Calculated properties

GGA-PBEsol predicts that Se1 Zn1 (space group R3m) (-1% equibiaxial strain in (0001)) has a volume of 22.1 Å³/atom. Experiment gives unstrained Se1 Zn1 (F-43m) a volume of 22.76 Å³/atom (diffraction).
LAK gives GaAs (space group P42/mnm) a volume of 25.2 Å³/atom. Experiment gives GaAs (F-43m) a volume of 22.59 Å³/atom (diffraction).
GGA-PBEsol gives Al1 Ca4 In1 La2 O2 (space group I4/mmm) a volume of 23.2 Å³/atom.
HSE06+D3(BJ) predicts that SrH2S2 (space group P-3m1) has a volume of 20.7 Å³/atom.
rVV10 gives Ni1 P1 Se3 (space group C2/m) (+1.2% equibiaxial strain in (001)) (remark: not the ground state) a volume of 22.4 Å³/atom.
r2SCAN meta-GGA predicts that SnGe5 (space group Imm2) (+3% biaxial strain in the (010) plane) has a volume of 25.9 Å³/atom.
optB88-vdW+U predicts that C2 Co1 N2 S2 (space group C2/m) has a volume of 16.2 Å³/atom. In experiments on it, the volume is 16.55 Å³/atom (2 K, diffraction).
optB88-vdW predicts that WGe2 (space group I4/mmm) (+0.5% uniaxial strain along [110]) has a volume of 15.9 Å³/atom.
SevenNet-0 (machine-learned potential) predicts that Heusler NbRu2Al (+0.5% uniaxial deformation along [111]) has a volume of 14.9 Å³/atom. Experiment gives unstrained NbRu2Al (Fm-3m) a volume of 14.43 Å³/atom (diffraction).
bond-order (force field) predicts that Cd2SeTe (space group I-42d) (at 2 GPa) has a volume of 29.3 Å³/atom.
r2SCAN meta-GGA predicts that Mn1 Pt4 V1 Zr2 (space group Cmmm) has a volume of 16.5 Å³/atom.
r2SCAN meta-GGA predicts that As2 O8 Sr1 Zr1 (space group C2/m) has a volume of 15.0 Å³/atom.
rev-vdW-DF2 predicts that Ag1 Ca2 In1 (space group Fm-3m) has a volume of 26.3 Å³/atom.
GGA-PBEsol gives Ag2 Cu1 Pt5 (space group I4/mmm) a volume of 14.9 Å³/atom.
r2SCAN meta-GGA gives I1 Mg1 Na1 Te1 (space group P3m1) a volume of 33.7 Å³/atom.
HSE06 hybrid DFT gives Sc5AlN6 (space group P2/m) a volume of 10.8 Å³/atom.